Calculated properties

With r²SCAN, we obtain for Ca2AsF (space group P-3m1, no. 164) an electron effective mass of 0.18 m_0.
Calculations on Be3Zn3S4Se2 (space group Cm, no. 8) (-0.5% axial strain in the [001] direction) with GGA-PBE yield a cell parameter a of 6.444 angstrom, a unit cell dimension b of 11.19 angstrom, a lattice constant c of 6.421 angstrom, a mass per unit volume of 3.869 g/cm^3, a ⟨d_NN⟩ of 2.187 angstrom and a d_min(S–first shell) of 2.087 angstrom.
With GGA-PBEsol, we obtain for Ba2CoVO6 (space group Pmm2) a mass per unit volume of 6.508 g/cm^3, a ⟨d_NN⟩ of 2.020 angstrom, a cell parameter a of 3.820 angstrom, a unit cell dimension b of 8.064 angstrom, a lattice constant c of 3.980 angstrom and an average distance from the Co site to its 6 nearest neighbors of 2.038 angstrom.
In experiments on CsSnI3 (Pnma), the volume is 43.59 Å³/atom (300 K, diffraction). Calculations on cubic CsSnI3 (space group Pm-3m) with r²SCAN yield a V/N of 48.7 Å3/atom.
With GGA-PBE, we obtain for Cu2MnGaSe4 (space group I-4, no. 82) (-1.6% equibiaxial strain in (001)) an out-of-plane strain ε_⊥ for the (001) orientation of 2.075 %.
As measured, BN (hexagonal (layered), P63/mmc) has a smallest direct gap of 6.42 eV (film, 300 K, photocurrent excitation spectroscopy). Calculations on h-BN (space group P63/mmc) with GW (G₀W₀@PBE) yield a theoretical direct band gap of 5.140 eV.
Calculations on MnFe2Ni9 (space group Cmmm) (at 3 GPa) with DFT-LDA yield a mean density of states in a window of roughly ±0.4 eV centred on E_F of 0.967 states/eV per atom, a spin polarization ratio near the Fermi energy of -21.68 % and a largest atomic spin magnetic moment of 2.971 μB.
With GGA-PBEsol, we obtain for Au2AgCu (space group Fm-3m, no. 225) a mean density of states in a window of roughly ±0.2 eV centred on E_F of 0.279 states/eV per atom and a Fermi-surface average of v_F of 12.44 10⁵ m/s.